DFT results

We ran r²SCAN+rVV10 on monoclinic Ag1 K1 Li2 O7 P2 (space group P21) and found that its net spin moment is 0.00 Bohr magnetons per atom.

We ran HSE06 on tetragonal cesium tungsten oxide Cs6W2O9 (space group I4/m) and found that its calculated band gap Eg is 3.20 eV.

We ran r²SCAN+U+rVV10 on orthorhombic B1 F5 Ni1 (space group Pnma) and found that its V/N is 12.1 A^3/atom.

Measurements on KCuSe (P63/mmc) find a volume of 24.06 Å³/atom (diffraction). We ran r²SCAN+rVV10 on hexagonal potassium copper selenide KCuSe (space group P63/mmc) and found that its V/N is 23.6 A^3/atom.